DFT results

Q: What does GGA-PBE give for a neutral vacant sulfur site (Vac(S)) in Li5CuO2S (space group P4/mmm, #123) (36-site supercell, all Δμ = 0 relative to the elemental phases)?
A: The defect formation energy is 4.61 eV.

Task: estimate the SevenNet-0+D3(BJ) (machine-learned potential) result for the (0001) surface of InGaO3 (space group R-3) (14.1 Å film).
Answer: surface energy 1.33 J/m2

Q: What does GGA-PBE give for a neutral vacant oxygen site (Vac(O)) (site 2 of 2) in HfZrTi2O8 (space group I-4m2, #119) (periodic cell with 36 atoms)?
A: The largest shift of a host atom is 0.208 Å.

Task: estimate the HSE06@PBE result for Mo2SSe2Te (space group P3m1).
Answer: theoretical widest gap near the Fermi level 0.960 eV and theoretical gap between filled and empty levels 0.960 eV

Q: What does PET-OMat-S (machine-learned potential) give for the (0 0 1) face of barium monosilicide (BaSi) (space group Cmcm, #63) (4.1 Å thick film)?
A: The surface energy is 0.49 J/m2.

Q: What does rev-vdW-DF2 give for boron monophosphide (BP) (space group P-6m2, #187)?
A: The volume is 16.1 Å³/atom.
Measurements on BP (F-43m) find a volume of 11.77 Å³/atom (diffraction).

Task: estimate the PET-OMAD-S (machine-learned potential) result for Zr5Al2C3 (space group R-3m).
Answer: shear modulus (Hill average) 83.28 GPa, Young's modulus (Hill average) 204.1 GPa, elastic constant C11 250.7 GPa, elastic constant C12 75.50 GPa, elastic constant C13 67.85 GPa and elastic constant C33 199.2 GPa

Q: What does GGA-PBE give for a neutral vacant strontium site (Vac(Sr)) (10-fold site) in α-Sr3P2O8 (space group R-3m, #166) (periodic cell with 52 atoms)?
A: The mean outward shift of the defect site's first shell of neighbours is 0.113 Å and the largest shift of a host atom is 0.387 Å.

Q: What does GGA-PBEsol give for the (1 0 0) face of MgZn2O3 (space group Cmc21, #36) (9.7 Å thick film)?
A: The surface energy is 1.09 J/m2.

Task: estimate the HSE result for a free-standing 2D crystal of HfZr2S6.
Answer: ionization energy 6.95 eV

Q: What does r²SCAN give for the (10-11) face of AgAl (space group R-3m, #166) (10.2 Å thick film)?
A: The theoretical band gap is 0.00 eV.

Task: estimate the PET-MAD-S 1.6 (machine-learned potential) result for NbMoGe4 (space group Pmc21, #26).
Answer: energy of formation -0.23 eV/atom

Q: What does vdW-DF give for GeBiSbTe4 (space group R3m, #160) (remark: doubtful: it includes the strain energy of another functional's geometry)?
A: The energy of formation is -0.11 eV/atom.

Task: estimate the GGA-PBE result for the (11-20) face of In2CO (space group P3m1, #156) (3.7 Å thick film).
Answer: mean distance to the nearest neighbour 2.108 Å, distance between the film's outermost nuclei 2.674 Å and shortest distance between two atoms 2.089 Å

Q: What does r²SCAN give for rubidium at the potassium position in orthorhombic KSn2Cl5 (space group Fmmm) (1 out of 4)?
A: The lattice constant a is 11.38 Å, the lattice constant b is 11.38 Å, the lattice constant c is 14.15 Å, the mean distance from the doped site to its 10 nearest neighbours is 3.465 Å and the change in volume per atom is 1.155 %.

Q: What does HSE06@PBE give for the (0 1 0) face of NaLiO8Cl2 (space group Amm2, #38) (10.2 Å thick film)?
A: The electron affinity is 1.61 eV.